Computed values

HSEsol+SOC predicts that CsScH2P2O8 (P21/c) (+1.5% uniaxial strain along [100]) (remark: doubtful: the result may have an error that comes from the set-up or the analysis) has a m_e* of 1.58 m_e.
r2SCAN meta-GGA gives Ba2 Cu1 F2 O2 (I4/mmm, no. 139) a length of lattice vector a of 3.913 Å, a lattice constant c of 14.61 Å, a volumetric mass density of 6.062 g/cm3, a mean nearest-neighbour distance of 2.385 Å, a minimum first-shell coordination distance d_min of Cu of 1.957 Å and a maximum first-shell Cu–neighbour separation r_max of 1.957 Å.
GAM gives URuAl5 intermetallic (P4/mmm, no. 123) (remark: not the ground state) an electronic DOS in a window of about ±0.2 eV centered on the Fermi energy of 0.959 states/eV per atom, a spin polarization near E_F of 53.70 % and a largest on-site spin moment of 2.328 Bohr magnetons.
r2SCAN+SOC predicts that Ta4Ru2NiAl9 intermetallic (P4mm, no. 99) (-4.5% (001) biaxial strain) has an atomic volume of 14.7 Å3/atom.
r2SCAN meta-GGA predicts that La4 O4 S3 Se1 (Cm, no. 8) has a m_e* of 0.56 m_e.
Experiment gives C12H8Br2CuN4 (P-1) a volume of 12.29 Å³/atom (298 K, diffraction). r2SCAN+D3(BJ) predicts that C12H8Br2CuN4 (P-1, no. 2) has an atomic volume of 11.7 Å3/atom.
r2SCAN meta-GGA predicts that Al4 Ga1 N1 P4 (Imm2, no. 44) (ε = +2% along [001], all other strain components zero) has a computed E_g (direct) of 0.984 eV.
GGA-PBEsol predicts that Al2 As3 Ga4 Sb3 (P3m1, no. 156) (+3% (0001) biaxial strain) has an atomic volume of 26.9 Å3/atom.
r2SCAN meta-GGA predicts that Ta7W intermetallic (C2/m, no. 12) (under +2.25% shear between [010] and [001]) has a mean nearest-neighbour distance of 2.793 Å, a minimum first-shell coordination distance d_min of W of 2.785 Å and a maximum first-shell W–neighbour separation r_max of 2.860 Å.
GGA-PBEsol predicts that Ce2 Hf1 N2 S2 (I4/mmm, no. 139) has an atomic volume of 17.5 Å3/atom.
GGA-PBEsol predicts that As1 Cu3 Se4 (Pm, no. 6) has an electronic DOS in a window of about ±0.2 eV centered on the Fermi energy of 0.585 states/eV per atom.
WC predicts that C2 La2 Ni2 Si1 Sn1 (P4mm, no. 99) has an electronic DOS in a window of about ±0.2 eV centered on the Fermi energy of 0.488 states/eV per atom.